DFT results

| Compound | Symmetry | System | Functional | Remark | Result | experiment |
|---|---|---|---|---|---|---|
| Lu2TiO5 | Pnma | - | r2SCAN | - | modulus of elasticity in shear 75 GPa; E 195 GPa | - |
| BaMg8Al4 | I4/mmm | interstitial O | r2SCAN | - | O binding energy (one added atom) 5.06 eV; relaxation volume Ω_rel of an interstitial oxygen atom -3.6 Å^3; change in the cell's net magnetic moment due to a single oxygen interstitial 0.00 μB | - |
| L12 Pt3Cu | Pm-3m | - | r²SCAN+rVV10 | - | average volume per atom 14 Å3/atom | - |
| Y2Ni2In | No. 65 | - | r2SCAN | - | bulk modulus B 84 GPa | - |
| Nb21S8 | No. 87 | - | r²SCAN+rVV10 | - | theoretical density 7.73 g/cm^3; energy relative to competing phases 6 meV per atom; cohesion energy 6.45 eV per atom; D(EF) 0.57 per eV per atom | - |
| V15CuC8 | Cm | - | r2SCAN | - | bulk modulus B 224 GPa | - |
| TmY3Bi8Ta4O28 | No. 10 | - | r2SCAN | 4f moments left out | magnetization M 0.0 Bohr magnetons per atom | - |
| monoclinic Y2WO6(001) | - | - | r2SCAN | - | surface energy σ 1.1 J/m² | - |
| HgO2 | C2/m | (11-1) surface | the study of adsorption in HSE06+D4 (starting from r²SCAN's structures) | - | E_ads(H) from HSE06+D4 -1.93 eV | - |
| Na2Zn2S3 | No. 14 | - | HSE06 | - | computed smallest direct gap 3.29 eV | Na2Zn2S3 (C2/c): band gap 3.6 eV (powder, diffuse reflectance) |
| ThNiAl(11-20) | No. 189 | NSP calculation | r2SCAN | - | surface energy σ 1.5 J/m² | - |
| Ba3InAs3 | No. 62 | - | r2SCAN | - | formation energy from the elements -1.2 eV per atom | - |
| WN2 | No. 181 | temperature: 300 | PET-MAD, anharmonic (SCPH), on a structure that the potential relaxed and DFT didn't | - | MLIP-based SCPH lowest static phonon frequency of the superlattice at room temperature -27 1/cm; static ω of the softest cell-doubling phonon (T = 300 K, SCPH, ML potential) -27 1/cm; anharmonicity score σ^A with quantum zero-point fluctuations at room temperature from SCPH using an MLIP 0.28; temperature above which the structure is dynamically stable by SCPH with a machine-learning interatomic potential 640 K; anharmonicity measure σ^A at room temperature without zero-point motion (SCPH, machine-learned potential) 0.30 | - |
| AlTaO4 | No. 12 | - | derived from HSE06, and from the study of self-trapping (r²SCAN, with the carrier's self-interaction removed), with any spin-orbit correction | - | computed bandgap with any SOC correction, minus the depth of the hole polaron level 3.68 eV | - |
| TbNi3Cu2 | No. 191 | - | r2SCAN | - | average volume per atom 14 Å3/atom | - |
| YPt2Ge | No. 62 | - | RPBE | - | energy of hydrogen adsorption with the revised Perdew–Burke–Ernzerhof (RPBE) functional -0.35 eV; energy of sulfur adsorption with the revised Perdew–Burke–Ernzerhof (RPBE) functional -1.638 eV; RPBE adsorption energy of H relative to that of S 1.29 eV | - |
| spinel ZnGa2O4 | - | - | r²SCAN+U | - | bulk modulus B 197 GPa | bulk modulus 233 GPa (spinel) |
| Nb5Ge3(213) | No. 140 | - | r2SCAN | - | surface energy σ 2.0 J/m² | - |
| PbS | Cmcm | interstitial O | the study of a defect (r²SCAN+rVV10, against HSE06's band edges) | - | formation energy of the defect with the Fermi level at mid-gap, under growth conditions that favour it 1.38 eV; interstitial formation energy at mid-gap (elemental reference) -0.76 eV | - |
| Ba8ScRh7F40 | No. 2 | - | r2SCAN | - | formation energy from the elements -3.0 eV per atom | - |
| NiPtF6(01-15) | No. 148 | - | r²SCAN+rVV10 | - | surface energy σ 0.9 J/m² | - |
| U2Al3Si | R-3m | - | r2SCAN | - | average volume per atom 19 Å3/atom | - |
| NbNiB3 | No. 63 | compare: mixture | LDA against the same mixture relaxed again | - | formation energy with respect to competing phases (LDA) 30 meV per atom | - |
| Hf2CuAl3 | No. 166 | - | r2SCAN | the magnetic order is undecided | magnetization M 0.1 Bohr magnetons per atom | - |